{"compound": "lanthanum monoxide", "space_group": "Fm3̄m", "system": "with the lattice vectors of SmO", "method": "DFT (PBEsol)", "bulk modulus B [GPa]": 206}
{"compound": "ScNbNi₂", "space_group": "Pm", "system": "+2.4% [100] uniaxial strain", "method": "DFT (PBEsol)", "V/N [Å³/atom]": 14.9}
{"compound": "BaMgBiCl", "space_group": "P4/nmm", "system": "at 1 GPa", "method": "MACE-MPA-0 (machine-learned potential)", "V/N [Å³/atom]": 35.6}
{"compound": "Ga₂AlSb₃", "space_group": "P3m1", "method": "DFT-LDA", "V/N [Å³/atom]": 27.9}
{"compound": "cubic cesium cadmium chloride", "space_group": "Pm3̄m", "system": "+3% (001) biaxial strain", "method": "PET-OMAD-S+D3(BJ) (machine-learned potential)", "V/N [Å³/atom]": 28.5, "measured": "unstrained CsCdCl3 (Pm-3m): volume 28.12 Å³/atom (diffraction)"}
{"compound": "cubic CaTiO3", "space_group": "Pm-3m", "system": "+2% biaxial strain in the (001) plane", "method": "rigid-ion Morse (force field)", "V/N [Å³/atom]": 11.7, "measured": "unstrained CaTiO3 (Pnma): volume 11.17 Å³/atom (diffraction)"}
{"compound": "Ge₂Si", "space_group": "P3m1", "system": "+2% [112̄0] uniaxial strain", "method": "GFN1-xTB (tight binding)", "V/N [Å³/atom]": 23.7}
{"compound": "2H-SiC", "space_group": "P63mc", "system": "started as wurtzite", "method": "Vashishta (force field)", "relative energy vs. the R3m polymorph [meV per atom]": 5.99}
{"compound": "V₃Ag₄Si₆", "space_group": "I4/mmm", "method": "DFT (PBE)", "total magnetic moment per atom [μ_B/atom]": 0.00}
{"compound": "Ti₃GeO₈", "space_group": "Pm", "system": "+1% [010] uniaxial strain", "method": "PET-OMAD-S (machine-learned potential)", "V/N [Å³/atom]": 16.2}
{"compound": "Pb₂TiHfO₆", "space_group": "P4/mmm", "method": "vdW-DF-cx", "average electron effective mass [m₀]": 0.76}
{"compound": "SbSBr", "space_group": "Pnma", "system": "+2.4% biaxial strain in the (100) plane, other dimensions held", "method": "PBE+D3(BJ)", "mh* (harmonic average over directions) [m₀]": 0.796, "total energy per atom referenced to zero strain [meV per atom]": 5.084, "average in-plane stress (σxx + σyy)/2 (tensile > 0) [GPa]": 1.264}
{"compound": "SrAgAs", "space_group": "P6₃/mmc", "method": "PBE+D3(BJ)", "calculated bandgap energy [eV]": 0.00}
{"compound": "LiCuIn₂Se₄", "space_group": "I4̄", "system": "-1% (001) biaxial strain", "method": "DFT (PBEsol)", "average electron effective mass [m₀]": 0.07}
{"compound": "tantalum pentoxide", "space_group": "Cmmm", "system": "-1.6% (001) biaxial strain", "method": "DFT-LDA", "longest O bond length in the first coordination shell [angstrom]": 2.145, "ε⊥ (normal to the (001) plane) [%]": 0.183}
{"compound": "TaZrN₂", "space_group": "P6̄m2", "method": "LAK", "V/N [Å³/atom]": 11.6}
{"compound": "MnPtNiIn", "space_group": "F4̄3m", "method": "DFT (PBE)", "total magnetic moment per atom [μ_B/atom]": 1.06}
{"compound": "D022-TiGa₃", "method": "MS2", "remark": "doubtful: it includes the strain energy of another functional's geometry", "formation energy from the elements [eV atom⁻¹]": -0.46}
{"compound": "AgAsCl4", "space_group": "P-1", "method": "vdW-DF-C09", "lowest zone-center optical phonon frequency (negative if imaginary) [cm^-1]": -46.61}
{"compound": "PbSrTi₂O₆", "space_group": "P4/mmm", "method": "HSE06 hybrid DFT", "calculated smallest direct gap [eV]": 2.788}
{"compound": "beta-ferrous sulfate", "method": "r2SCAN meta-GGA", "largest atomic spin magnetic moment [μB]": 3.680, "measured": "FeSO4 (CrVO4 type, Cmcm): ordered moment 4.1 μB (for Fe)"}
{"compound": "hexagonal silver oxide", "method": "DFT (PBE)", "basal-plane ρλ [10⁻¹⁶ Ω m²]": 11.06, "out-of-plane (c-axis) ρλ product [10⁻¹⁶ Ω m²]": 11.10}
{"compound": "MgInAlO₄", "space_group": "R3m", "system": "at 1.5 GPa", "method": "HSE06 hybrid DFT", "calculated smallest direct gap [eV]": 4.326}
{"compound": "MnZn", "space_group": "Pm3̄m", "system": "(110) biaxial strain, ε∥ = +2%, ε⊥ = 0", "method": "r2SCAN meta-GGA", "total magnetic moment per atom [μ_B/atom]": 1.94}